Computed values

Within hybrid DFT (HSE06), Rb₃TeO₄F (#215) is found to have a calculated minimum direct band gap of 5.10 eV.
yttrium sesquibromide (Y₂Br₃) (#12) was studied in hybrid DFT (HSE06), where its calculated minimum direct band gap equals 1.26 eV.
Within hybrid DFT (HSE06), demicheleite-(I) (bismuth sulfide iodide) (#62) is found to have a calculated minimum direct band gap of 2.53 eV. As measured, it has a smallest direct gap of 1.63 eV (room-temperature photoluminescence peak).
Within r2SCAN+U, KBaCoF₆ (#216) is found to have a calculated minimum direct band gap of 3.85 eV.
Within hybrid DFT (HSE06), HgGeTe₅ (#82) is found to have a calculated minimum direct band gap of 0.86 eV.
Zn₂Se₄O₉ (#5) was studied in hybrid DFT (HSE06), where its calculated minimum direct band gap equals 2.70 eV.
Within hybrid DFT (HSE06), Ba₂CaI₃Br₃ (#189) is found to have a calculated minimum direct band gap of 4.04 eV.
Within hybrid DFT (HSE06), Cs₂Tl₂V₂O₇ (#164) is found to have a calculated minimum direct band gap of 3.46 eV and a calculated band gap with SOC of 3.24 eV.
Within hybrid DFT (HSE06), RbZr₂F₉ (#62) is found to have a calculated minimum direct band gap of 7.95 eV.
Within DFT (r2SCAN), barium gallate (BaGa₂O₄) (#82) is found to have a calculated minimum direct band gap of 3.94 eV.
TaO(PO4) (Cc) was studied in DFT (r2SCAN), where its calculated minimum direct band gap equals 4.21 eV.
Within DFT (r2SCAN), TaVO₅ (#62) is found to have a calculated minimum direct band gap of 2.58 eV.
Within r2SCAN+rVV10, LiZr₂Ni₃Bi₃ (#44) is found to have a calculated minimum direct band gap of 0.74 eV.
Li2MgI4 (I-42m) was studied in r2SCAN+rVV10, where its calculated minimum direct band gap equals 4.54 eV.
PbHgSeCl₂ (#63) was studied in hybrid DFT (HSE06), where its calculated minimum direct band gap equals 2.57 eV.
Within DFT (r2SCAN), tritin tetraoxide (Sn₃O₄) (#15) is found to have a calculated minimum direct band gap of 2.43 eV.
Within hybrid DFT (HSE06), SnCl₂·H₂O (#19) is found to have a calculated minimum direct band gap of 4.54 eV and a calculated band gap with SOC of 4.12 eV.
Na₆NHBr₂ (#225) was studied in DFT (r2SCAN), where its calculated minimum direct band gap equals 1.60 eV.
Within hybrid DFT (HSE06), Li2MgTeBr2 (Cmc21) is found to have a calculated minimum direct band gap of 3.38 eV.
Within hybrid DFT (HSE06), LiBa4Nb3O12 (P63mc) is found to have a calculated minimum direct band gap of 4.16 eV.
Within r2SCAN+rVV10, PtGeS (#29) is found to have a calculated minimum direct band gap of 1.65 eV.
Ba₂ZrSe₄ (#139) was studied in hybrid DFT (HSE06), where its calculated minimum direct band gap equals 1.09 eV.
Within DFT (r2SCAN), beta-Zr₂N₂S is found to have a calculated minimum direct band gap of 1.97 eV.
CaZrMoH₆ (#216) was studied in DFT (r2SCAN), where its calculated minimum direct band gap equals 1.30 eV.